Simulation summary

The (010) surface of Zr6Ti2Re (C2/m) was studied in r²SCAN, where its work function equals 3.98 eV.
Within r²SCAN, Ge2As2S7 (No. 2) is found to have a shear modulus of 8 GPa and a Young's modulus of 19 GPa.
Within r²SCAN, Nb2VC2 (C2/m) is found to have a shear modulus of 139 GPa and a Young's modulus of 347 GPa.
Within r²SCAN, Rb4Pt3S5 (No. 193) is found to have a shear modulus of 11 GPa and a Young's modulus of 29 GPa.
La2Dy3Ge4 (No. 14) was studied in r²SCAN, where its formation energy equals -1.02 eV per atom.
Within HSE06, zircon-type ScPO4 is found to have a calculated band gap of 6.70 eV. Measurements on it find a band gap of 7.2 eV.
La10Se9S10 (No. 81) was studied in HSE06, where its calculated least direct gap equals 0.72 eV.
The (111) surface of KNiF5 (P212121) (no spin) was studied in r²SCAN (remark: may be polar), where its surface energy equals 0.31 J/m².